SCAN run on SrLaSiO3N in Pnma finished: V/N = 13.5 A^3/atom
r2SCAN meta-GGA run on Nb36O37 in Cmmm, no. 65 finished: V/N = 12.4 A^3/atom
r2SCAN meta-GGA run on Cu2SiS3 in C2 finished: V/N = 17.4 A^3/atom
HSE06 hybrid DFT run on TaTiO3N in P21/c, no. 14 finished: V/N = 10.2 A^3/atom
r2SCAN meta-GGA run on VTi3LaN5 in Pmmn, no. 59 finished: V/N = 10.9 A^3/atom
r2SCAN meta-GGA run on NaYRu3Si3 in P4/nmm finished: V/N = 17.5 A^3/atom
r2SCANh run on Sn15BeMg15SiP32 in P-4, no. 81 finished: V/N = 24.2 A^3/atom
r2SCAN meta-GGA run on Li11Ti24N36 in Cmmm finished: V/N = 9.4 A^3/atom
r2SCAN meta-GGA run on B10O9N4 in P-6, no. 174 finished: V/N = 11.8 A^3/atom
r2SCAN meta-GGA run on W3TaB4 in Pmm2, no. 25 finished: V/N = 10.5 A^3/atom
r2SCAN+rVV10 run on Cs2Se2 in Pbam finished: V/N = 37.0 A^3/atom
r2SCAN meta-GGA run on NiZrAsP in P4/nmm, no. 129 finished: V/N = 15.4 A^3/atom
HSE06 hybrid DFT run on Bi14O24S in Cm, no. 8 finished: V/N = 17.1 A^3/atom
r2SCAN meta-GGA run on Ta4W5 in I4/mmm finished: V/N = 16.7 A^3/atom
r2SCAN meta-GGA run on Sc3GeSi4 in Amm2 finished: V/N = 17.1 A^3/atom
r2SCAN meta-GGA run on alpha-cristobalite SiO2 finished: V/N = 14.3 A^3/atom; vs measured: volume = 14.27 Å³/atom (diffraction)